First-principles data

GaHf11N12 (P-6m2), compare: mixture; RPBE; volume calculated with the RPBE functional 12.43 Å³/atom; formation energy computed using the RPBE functional -1.361 eV/atom
SrO2 (I4/mmm), compare: structure; RPBE; volume calculated with the RPBE functional 15.37 Å³/atom; formation energy computed using the RPBE functional -1.701 eV/atom [observed: volume = 13.76 Å³/atom (diffraction), formation enthalpy = -633.5 kJ/mol (tetragonal, 298 K)]
Re3As7 (Im-3m), compare: mixture; RPBE; volume calculated with the RPBE functional 17.59 Å³/atom; formation energy computed using the RPBE functional 0.021 eV/atom [observed: volume = 16.54 Å³/atom (diffraction), formation enthalpy = -95.395 kJ/mol (single crystal, 298.15 K)]
ScAlO$_3$ perovskite (Pnma), compare: mixture; RPBE; volume calculated with the RPBE functional 9.78 Å³/atom; formation energy computed using the RPBE functional -3.028 eV/atom [observed: volume = 9.30 Å³/atom (283 K, diffraction)]
orthorhombic Gd$_2$Pt (Pnma), compare: elements; RPBE; volume calculated with the RPBE functional 26.91 Å³/atom; formation energy computed using the RPBE functional -0.875 eV/atom; largest atomic magnetic moment calculated with the RPBE functional 7.02 μB [observed: volume = 25.52 Å³/atom (diffraction)]
orthorhombic Mo$_2$MnB$_4$ (Immm), compare: mixture; RPBE; volume calculated with the RPBE functional 9.49 Å³/atom; formation energy computed using the RPBE functional -0.357 eV/atom; largest atomic magnetic moment calculated with the RPBE functional 2.46 μB
monoclinic VOF$_3$ (Cc), compare: structure; RPBE; volume calculated with the RPBE functional 25.81 Å³/atom; formation energy computed using the RPBE functional -2.676 eV/atom [observed: VOF3 (P21/c): volume = 13.02 Å³/atom (183 K, diffraction)]
orthorhombic Na$_3$VO$_4$ (Pnma), compare: structure; RPBE; volume calculated with the RPBE functional 16.73 Å³/atom; formation energy computed using the RPBE functional -2.084 eV/atom [observed: Na3VO4 (phase not stated): formation enthalpy = -420.2 kcal/mol (298 K)]